crystal  space group  system  functional  remark  result  experiment
Sb3Se2  R-3m  -3.6% biaxial strain in the (0001) plane  r²SCAN  -  mean atomic volume 27.9 Å³/atom  -
In3Ga2As5  R3m  +1.5% biaxial strain in the (0001) plane  r²SCAN  without LO-TO splitting  highest phonon wavenumber at q = 0 (without LO–TO splitting) 259 cm-1  unstrained In0.6Ga0.4As (alloy, F-43m): highest zone-centre phonon 255 cm⁻¹ (far-infrared reflectivity)
Li2AuAs  Cmcm  -  PBEsol  -  formation enthalpy -0.57 eV/atom  -
La2SeSO6Cl2  Pm  -  PBEsol  -  polycrystalline shear wave velocity 1.927 km/s; elastic Debye temperature θD 228.1 K  -